Calculations on antimony (C2/m, #12) with r²SCAN+rVV10 yield an average volume per atom of 31.0 Å^3/atom. Measurements on Sb (R-3m) find a volume of 29.96 Å³/atom (4 K, diffraction).